K<sub>2</sub>HgSiO<sub>4</sub> in I-4, no. 82 | r²SCANh | cell volume per atom: 15.8 Å^3/atom
Ba2YbSbO6 in Fm-3m | r2SCAN meta-GGA | cell volume per atom: 14.7 Å^3/atom [measured: volume = 14.65 Å³/atom (diffraction)]
Bi4FeSe4 in P-3m1 | r2SCAN meta-GGA | cell volume per atom: 29.4 Å^3/atom
CeMnAsO in P4/nmm, no. 129 | r2SCAN meta-GGA | cell volume per atom: 18.4 Å^3/atom